Simulation summary

Compound; Space group; measured; Theory; V/N [Å^3/atom]
Ti5Cu2O12; P2_1/c; -; r²SCAN+U+rVV10; 10
NiTeO3; P6_3; -; r²SCANh; 14
Co3NbTa2Si3; Amm2; -; r²SCAN; 13
chromatite (CrCaO4); -; volume = 13.89 Å³/atom (diffraction); r²SCAN; 14